SnSTe (P2/m, no. 10) | r²SCAN+rVV10 | heat of formation: -0.3 eV per atom
WGaInO₆ (P3̄1c, no. 163) | PET-MAD-S 1.6 (machine-learned potential) | bulk modulus K: 177 GPa
brannerite-type zinc metavanadate (C2/m, no. 12), +2% uniaxial strain along [001], other dimensions held | mBJ | calculated band gap E_g: 2.7 eV [experiment: unstrained ZnV2O6 (C2/m): band gap = 2.09 eV (powder, diffuse reflectance)]
Mg3La2LuN3O3 (C2/m) | AM05 (remark: doubtful) | m_h* (harmonic average over directions): 0.920 m₀
ordered In₀.₂₅Al₀.₇₅As (Cmmm, no. 65) | PBEsol | average DOS within approximately ±0.4 eV of the Fermi level: 0.431 states/eV per atom | total-energy difference E − E(ordered I4/mmm): -13.97 meV atom⁻¹
NiTa₅ (C2/m, no. 12) | PET-OMat-S (machine-learned potential) | heat of formation: 0.0 eV per atom
PZO (PbZrO₃) (R3̄c, no. 167), +3% shear strain between [1-100] and [0001] | HSE06 | photon energy at which the absorption coefficient reaches 10 μm⁻¹: 4.558 eV | reflectance at 589 nm: 16.13 % | n(589 nm): 2.343 | Im(ñ) at 589 nm: 0.000 | n(193 nm): 2.919 | Im(ñ) at 193 nm: 1.529 [experiment: unstrained PbZrO3 (Pbam): refractive index = 2.2 (at 589 nm, greatest principal value)]
CuPdCo₄ (P6̄, no. 174), +0.8% uniaxial strain along [11-20] | SevenNet-l3i5 (machine-learned potential) | volume: 12 Å³/atom
Ga₇Ti (Fm3̄m, no. 225), -0.5% biaxial strain in the (001) plane | LDA | average DOS within approximately ±0.2 eV of the Fermi level: 0.536 states/eV per atom
Al₅Cu₂AgNi₂ (C2/m, no. 12), -1.2% biaxial strain in the (010) plane | EAM (force field) (remark: doubtful: it relaxed to a cell whose proportions differ from the given one's by over 8%) | volume: 16 Å³/atom
NbZrSi (P6̄2m, no. 189) | HSE06 (remark: without LO-TO splitting) | highest optical phonon frequency at Γ: 437 cm-1
BaMgNi5P2 (P4/mmm) | r²SCAN | volume: 15 Å³/atom
Zn₃NiBa₂Si₂ (P3m1, no. 156) | PBEsol | bulk modulus K: 55 GPa
BeCN₂ (I4̄2d, no. 122), +0.75% biaxial strain in the (001) plane | PBEsol | volume: 9 Å³/atom
HfZr3Ti4Ge4 (Amm2), -3.6% biaxial strain in the (010) plane | r²SCAN | average DOS within approximately ±0.4 eV of the Fermi level: 0.854 states/eV per atom | strain energy: 46.15 meV atom⁻¹ | average in-plane stress (tensile positive): -12.63 GPa
Bi₃Ca₇O₂ (I4/mmm, no. 139) | MS-PBEl | volume: 26 Å³/atom
β-cobalt, spins parallel | TM | volume: 11 Å³/atom [experiment: Co (Fm-3m): volume = 11.13 Å³/atom (diffraction)]
NiUSr₂O₆ (Fm3̄m, no. 225) | r²SCAN | volume: 14 Å³/atom
In₃P₂As (Immm, no. 71) | r²SCAN | calculated band gap E_g: 0.0 eV
AgCu₃Pt₄Sb₈ (P3̄m1, no. 164) | r²SCAN | ρ_calc: 10.19 g/cm³ | mean NN distance: 2.708 angstrom | lattice parameter a: 8.479 angstrom | cell length c: 5.374 angstrom | ⟨d⟩ from the Sb site to its 6 NNs: 2.794 angstrom
Cu₂PtSc₂ (I4/mmm, no. 139) | r²SCAN | ρ_calc: 8.549 g/cm³ | mean NN distance: 2.681 angstrom | lattice parameter a: 3.321 angstrom | cell length c: 14.52 angstrom | ⟨d⟩ from the Pt site to its 14 NNs: 2.995 angstrom
antiperovskite SnBa₃O (Pm3̄m, no. 221) | r²SCAN | lattice parameter a: 5.465 angstrom | ρ_calc: 5.562 g/cm³ | mean NN distance: 2.959 angstrom | min. Ba–1NN distance: 2.732 angstrom | largest Ba–ligand distance in the first coordination shell: 2.732 angstrom [experiment: a = 5.444 Å (single crystal, 295 K, single-crystal XRD)]
Sn₂TaS₂Se₄ (P3m1, no. 156) | r²SCAN+rVV10 | volume: 24 Å³/atom
Hf2PtS2Se4 (Cm), +1% uniaxial strain along [001] | r²SCAN+D3(BJ) | lattice parameter a: 13.76 angstrom | unit-cell parameter b: 3.677 angstrom | cell length c: 8.699 angstrom | ρ_calc: 7.381 g/cm³ | mean NN distance: 2.513 angstrom | min. Se–1NN distance: 2.516 angstrom
Cu₃PtAg₄ (C2/m, no. 12) | SevenNet-0 (machine-learned potential) | heat of formation: 0.1 eV per atom
sulphur dioxide (SO₂) (Aea2, no. 41), at 0.5 GPa | HSE06+D3 | lattice parameter a: 5.997 angstrom | unit-cell parameter b: 5.855 angstrom | cell length c: 6.110 angstrom | ρ_calc: 1.983 g/cm³ | mean NN distance: 1.423 angstrom | min. S–1NN distance: 1.423 angstrom [experiment: SO2 (Aea2): a = 6.07, b = 5.94, c = 6.14 Å (143 K, diffraction, on the paper's own axes); SO2 (phase not stated) at ambient pressure: density = 1.928 g/cm³ (82 K)]
BaSi7P10 (P1) | r²SCAN | volume: 21 Å³/atom
B₅P₂AsSb₂ (P1, no. 1), P1 order with 44% unlike pairs | DD-RSH-CAM | calculated band gap E_g: 1.5 eV
Fe₃WTi₂ (P4/mmm, no. 123) | PBEsol (remark: without LO-TO splitting) | highest optical phonon frequency at Γ: 343 cm-1
Co₉LuHf₂ (R3̄m, no. 166) | r²SCAN | ρ_calc: 11.02 g/cm³ | mean NN distance: 2.489 angstrom | lattice parameter a: 4.852 angstrom | cell length c: 23.56 angstrom | ⟨d⟩ from the Lu site to its 20 NNs: 3.054 angstrom
SnCs₂GeI₆ (R3m, no. 160), +2% uniaxial strain along [11-20] | PBEsol | strain energy: 1.038 meV atom⁻¹ | longitudinal stress in uniaxial tension (+) or compression (−): 0.396 GPa
Ag₂Ti₃ (I4/mmm, no. 139) | r²SCAN | average DOS within approximately ±0.2 eV of the Fermi level: 0.987 states/eV per atom